DFT results

crystal  space group  system  lab value  theory  remark  result
ZnO  P3m1  -  ZnO (P63mc): highest zone-centre phonon = 552 cm⁻¹ (the silent B1 mode, at 10 K, by inelastic neutron scattering, on a single crystal)  GGA-PBEsol  without LO-TO splitting  ω$_{max}$(Γ) 540 cm-1
full-Heusler MnCo$_2$Si  -  biaxial ε$_∥$ = +1%, (001) plane  -  r²SCAN  -  minimum optical phonon frequency ω$_{min}$ at the Γ point (imaginary modes negative) 264.5 cm-1
HfRhBi  F$\bar{4}$3m  -  -  r2SCAN+rVV10  -  hole effective mass (harmonic mean over directions) 0.240 m_0
YCu$_2$Sn  Fm$\bar{3}$m  -  -  GGA-PBEsol  -  formation enthalpy -0.4 eV per atom
CoMn  R$\bar{3}$m  -  -  HSE  -  average volume per atom 10 Å^3/atom
NaCsTa$_2$S$_4$  P$\bar{3}$m1  -  -  PET-MAD-S 1.6 (machine-learned potential)  -  minimum optical phonon frequency ω$_{min}$ at the Γ point (imaginary modes negative) 39.86 cm-1
Hg5SSe4  I4/mmm  -  -  GGA-PBEsol  -  minimum optical phonon frequency ω$_{min}$ at the Γ point (imaginary modes negative) 26.42 cm-1
Ru2RhCo  P2/m  -  -  GGA-PBEsol  -  formation enthalpy 0.1 eV per atom